1. tantalum carbide (P63/mmc, No. 194): BLYP average volume per atom 13.6 A^3/atom [observed: TaC (Fm-3m): volume 11.04 Å³/atom (diffraction)]
2. GST124 (R3m, No. 160), under biaxial strain of +3% in the (0001) plane, other dimensions fixed: rev-vdW-DF2 E_strain 15.01 meV/atom, half-trace of the in-plane stress tensor (compression negative) 2.486 GPa